Computed values

Q: What does r2SCAN meta-GGA give for Ti6CoAl2 (P-62m)?
A: The V/N is 16.1 Å³ per atom.

Q: What does r2SCAN+U give for CsNa2PuCl6 (R3)?
A: The V/N is 30.3 Å³ per atom.

Task: estimate the r2SCAN meta-GGA result for Sc5Zr2 (C2/c).
Answer: V/N 24.3 Å³ per atom

Q: What does r2SCAN+rVV10 give for VWSe4 (P-6m2)?
A: The V/N is 20.6 Å³ per atom.

Q: What does r2SCAN meta-GGA give for ZrPd5Sb (P4/mmm)?
A: The V/N is 17.5 Å³ per atom.

Q: What does r2SCAN meta-GGA give for SrPd2GaSn (P4/nmm)?
A: The V/N is 21.7 Å³ per atom.

Task: estimate the r2SCAN+rVV10 result for monoclinic metaboric acid (HBO2).
Answer: V/N 8.4 Å³ per atom
In experiments on it, the volume is 8.79 Å³/atom (183 K, diffraction).

Task: estimate the r2SCAN meta-GGA result for Y6NiPt (Pmc2_1).
Answer: V/N 27.4 Å³ per atom

Task: estimate the r2SCAN+rVV10 result for PuGeI6 (C2/m).
Answer: V/N 40.1 Å³ per atom

Q: What does r2SCAN meta-GGA give for HfFe3Ge2 (P6_3/mmc)?
A: The V/N is 14.3 Å³ per atom.

Q: What does r2SCAN+rVV10 give for commensurate CDW 1T-TaSe2 (P-1)?
A: The V/N is 22.4 Å³ per atom.
When TaSe2 (P63/mmc) is measured, the volume is 21.75 Å³/atom (diffraction).

Q: What does r2SCAN meta-GGA give for La6ZnSn2 (P-62m)?
A: The V/N is 32.4 Å³ per atom.

Q: What does r2SCAN+rVV10 give for Na2C6O6S2Cl4·2H2O (P2_1/c)?
A: The V/N is 13.0 Å³ per atom.
Measurements on it find a volume of 13.32 Å³/atom (153 K, diffraction).

Q: What does r2SCAN meta-GGA give for CaY3Fe (Pm-3m)?
A: The V/N is 31.5 Å³ per atom.

Task: estimate the r2SCAN meta-GGA result for LiBi(CO3)2 (R-3).
Answer: V/N 11.0 Å³ per atom

Q: What does r2SCAN meta-GGA give for LiAc2RhO6 (C2/m)?
A: The V/N is 12.5 Å³ per atom.